DFT results

| formula | space group | case | theory | result | experiment |
|---|---|---|---|---|---|
| zirconium diarsenide | Pnma | - | DFT-r2SCAN | volume 19 Å³ per atom | volume = 18.87 Å³/atom (diffraction) |
| CoRh$_{2}$ | Immm | - | DFT-r2SCAN | maximum local magnetic moment 2.26 μB; saturation magnetisation μ_0M_s 1.13 T; magnitude of the spin polarisation P at the Fermi energy 11 %; energy gain of the FM state over the most stable alternative spin configuration 16 meV per magnetic atom | - |
| SrZn$_{2}$ | Imma | - | DFT-r2SCAN | mass density 5.18 g/cm3; ΔE vs. competing phases -11 meV per atom; E$_{coh}$ 1.83 eV/atom; electronic DOS g(E$_{F}$) 0.52 per eV per atom | - |
| Mg$_{3}$TeSe$_{2}$ | Cc | - | DFT-HSE06 | calculated lowest direct bandgap 3.26 eV | - |
| Mg$_{4}$ZnO$_{5}$ | C2/m | - | DFT-r2SCAN | modulus of elasticity in shear 119 GPa; E 291 GPa | - |
| tripotassium antimonide | P6$_{3}$/mmc | - | DFT-r2SCAN | volume 43 Å³ per atom | volume = 42.02 Å³/atom (diffraction) |
| Ca3SbBO3 | P63/mmc | (11-28) surface | DFT-r2SCAN | valence band maximum below the vacuum level 3.7 eV | - |
| Ag$_{2}$HgSiSe$_{4}$ | I$\bar{4}$2m | - | DFT-r2SCAN | formation energy per atom -0.3 eV/atom | - |